Calculated properties

BLYP gives Sr2SnZrO6 (Pmm2) (at 12 GPa) a calculated band gap of 3.54 eV.
DFT-LDA predicts that PdAl₂Ge₂ (P3̄m1) has a calculated band gap of 0.00 eV.
DFT-LDA predicts that ordered NiCl₁.₅Br₀.₅ (C2/m) has a calculated band gap of 0.33 eV.
DFT (PBE) gives VNbO4 (Cmmm) an E_f of -2.51 eV atom⁻¹.
In the lab, unstrained CeCuSn (P63mc) shows a saturation moment per atom of 0.3333 μB (in a saturating field, 5 K, VSM magnetisation at 80 kOe). DFT (PBEsol) predicts that CeCuSn (P63mc) (on the lattice of CeAgSn) has a magnetic moment per atom of 0.32 μ_B/atom.
In experiments on Mn3Sn (P63/mmc), the ordered moment is 3 μB (hexagonal, AB-stacked breathing kagome, for Mn, neutron diffraction). DFT (PBE) gives Mn3Sn (P63/mmc) a N(E) within ~0.2 eV of EF of 0.867 states/eV per atom, a spin polarisation in the vicinity of the Fermi level of 0.09 % and a largest on-site spin moment of 1.735 μB.
DFT (PBEsol) gives Pb5S2SeTe2 (R3m) a calculated band gap of 0.67 eV.
DFT-LDA gives Tl₃PBr₆ (Fm3̄m) (at p = 1 GPa) an average volume per atom of 30.8 Å3/atom.
revPBE gives ordered Hf₀.₇₅Ti₀.₂₅N (Pm3̄m) an incompressibility of 260 GPa.
DFT (PBEsol) predicts that Sc₂TiN₂O₂ (P6̄m2) has an average volume per atom of 11.6 Å3/atom.
revPBE gives MnSe (I4̄m2) a largest on-site spin moment of 4.091 μB.
rVV10 gives TaVSn₂S₆TeSe (P3m1) a magnetic moment per atom of 0.10 μ_B/atom.
DFT-LDA predicts that ordered Ga₀.₅Al₁.₅O₃ (R32) (ordered R32 structure with 38% unlike-atom pairs) (remark: doubtful: it includes the strain energy of another functional's geometry) has an E_f of -3.08 eV atom⁻¹.
Measurements on In0.5Ga0.5P (phase not stated) find a band gap of 1.8 eV. DFT-LDA predicts that ordered In₀.₅Ga₀.₅P (Pmmn) has a calculated band gap of 0.00 eV.
CHGNet 0.3.0 (machine-learned potential) gives HfSi4CGe4 (R3m) (remark: doubtful: it relaxed to a cell whose proportions differ from the given one's by over 8%) an average volume per atom of 18.5 Å3/atom.
rSCAN gives Sr2PbTiO6 (P4mm) (remark: doubtful: it includes the strain energy of another functional's geometry) an E_f of -2.64 eV atom⁻¹.